[r2SCAN] antimony oxysulfide (Sb2OS2) [Cmc21], (100) face, thickness t = 3.9 Å: surface energy = 0.18 J/m2
[r2SCAN] pyrite-type magnesium peroxide: computed widest gap near the Fermi level = 4.692 eV, computed gap between filled and empty levels = 4.692 eV [experiment: MgO2 (Pa-3): optical gap = 4.41 eV (nanostructure, UV-Vis absorption)]
[r2SCAN-L] Cu6 Ta1 Te8 V1 [P-4m2]: computed widest gap near the Fermi level = 0.767 eV, computed gap between filled and empty levels = 0.767 eV
[r2SCAN] delafossite copper aluminum oxide [R-3m], Se_Al center, 1 in every 7 substituted: substitution energy = 10.54 eV
[r2SCAN] As1 Au1 Bi2 [R3m], Sn_Bi center (site 1 of 2), with 7.14% tin: density of states within about 0.4 eV of the Fermi level = 0.424 states/eV per atom
[PBEsol] Nb2RuCo3 [R-3m]: density of states within about 0.4 eV of the Fermi level = 1.453 states/eV per atom
[PET-OMat-S (machine-learned potential)] N2 Y1 Zr1 [P4/mmm]: lowest optical phonon at the zone centre (negative if imaginary) = 195.7 cm⁻¹
[PBEsol] Au1 Na1 Se2 [P21/c], V_Au[0] center, 32-atom simulation cell (remark: doubtful: the moment doesn't fit the electron count, so bands are partly filled on this k-mesh): computed widest gap near the Fermi level = 0.598 eV, computed gap between filled and empty levels = 0.000 eV
[r2SCAN] silver metavanadate (AgVO3) [P1], Zn_Ag center (site 2 of 4), 1 in every 8 substituted: computed widest gap near the Fermi level = 1.181 eV, computed gap between filled and empty levels = 0.409 eV
[MACE-MPA-0 (machine-learned potential)] CdGeTeO6 [P312]: lowest optical phonon at the zone centre (negative if imaginary) = 118.2 cm⁻¹
[LDA] AgCd [Pm-3m], (110) surface, 9.4 Å film (remark: doubtful): density of states within about 0.2 eV of the Fermi level = 0.308 states/eV per atom
[PBEsol] Cs3 Po1 Se1 [P-6], As_Po center (site 2 of 2), 1 in every 6 substituted: substitution energy = 2.46 eV
[PBEsol] P1 Pt1 Y1 [P-6m2], (11-20) face, thickness t = 8.2 Å: work function = 4.02 eV
[HSE06] Pd3 V1 [Pm-3m] (remark: doubtful: the average over energy may be far from the value at the Fermi level itself, and can even change the other way): density of states within about 0.4 eV of the Fermi level = 0.773 states/eV per atom, spin polarisation near the Fermi level = 34.67 %
[r2SCAN] ordered Ba0.5Sr0.5Mg2 [F-43m]: lattice constant a = 9.233 Å
[r2SCAN] Ag2 Al4 Cu3 Ti1 [Cm], Li_Ag center (13-fold site), 1 in every 6 substituted: density of states within about 0.4 eV of the Fermi level = 0.466 states/eV per atom
[HSE06] Al2 Au1 Ca1 [Cmcm], (001) face, thickness t = 3.5 Å (remark: doubtful: it includes the strain energy of another functional's geometry): surface energy = 1.29 J/m2
[BEEF-vdW] Ge3 Mo5 [C2/c], Re_Mo center (6-fold site), 1 in every 20 substituted: density of states within about 0.4 eV of the Fermi level = 0.753 states/eV per atom
[r2SCAN] Ti2Nb3N5 [C2/m], (001) surface, 9.7 Å film: work function = 3.14 eV
[r2SCAN] Ge2 Rh5 Si1 [Pmc21]: density = 10.26 g/cm³, mean distance to the nearest neighbour = 2.404 Å, lattice constant a = 3.902 Å, lattice constant b = 5.450 Å, lattice constant c = 10.47 Å, mean distance from Si to its 6 nearest neighbours = 2.464 Å
[PBEsol] perovskite thulium manganite, (001) face, thickness t = 5.2 Å: mean distance to the nearest neighbour = 1.943 Å, distance between the film's outermost nuclei = 4.274 Å, shortest distance between two atoms = 1.808 Å
[r2SCAN] WNiAl [Cmmm]: volume = 13.5 Å³/atom
[LDA] Cd2 Se3 Zn1 [P31m], Te_Se center (next to 3 Cd and 1 Zn), 1 in every 18 substituted (remark: doubtful: it includes the strain energy of another functional's geometry): substitution energy = 0.64 eV
[PET-OMAD-S (machine-learned potential)] Cu1 Pd7 [Fm-3m], V_Cu[0] center, 32-atom cell, Pd-rich growth conditions: formation energy = 1.26 eV
[r2SCAN] Pd2AuSn4 [R-3m], (10-11) surface, 3.7 Å film: surface energy = 0.68 J/m2
[HSE06] ThCdNAs [R-3m], C substituting for N, 1 in 8 (remark: doubtful: it includes the strain energy of another functional's geometry): substitution energy = 3.90 eV
[MS-PBEl] Cs1 F7 Sc2 [Cmmm], F_i[0] center, 30-atom cell, μ_i = μ_i(pure element) (remark: doubtful: it includes the strain energy of another functional's geometry): formation energy = 0.54 eV
[r2SCAN] WMo2Ge6 [Immm], (010) surface, 16.4 Å film: mean distance to the nearest neighbour = 2.656 Å, distance between the film's outermost nuclei = 14.93 Å, shortest distance between two atoms = 2.622 Å
[HSEsol] rhombohedral trinickel diselenide [R32], (10-10) face, thickness t = 6.9 Å: density of states within about 0.2 eV of the Fermi level = 0.281 states/eV per atom
[HSE06] strontium titanate (SrTiO3) [P21/m], (010) face, thickness t = 3.8 Å: mean distance to the nearest neighbour = 1.878 Å, distance between the film's outermost nuclei = 2.224 Å, shortest distance between two atoms = 1.713 Å
[r2SCAN] Ba1 Ca2 Pt1 Sr1 [P2/m], Zr_Ca center, 1 in every 12 substituted: lattice constant a = 5.696 Å, lattice constant b = 5.790 Å, lattice constant c = 6.025 Å, mean distance from the doped site to its 2 nearest neighbours = 2.639 Å, change in volume per atom = -1.553 %
[optB88-vdW] Cd1 In3 Ir2 Sr4 [Cm]: density of states within about 0.4 eV of the Fermi level = 0.647 states/eV per atom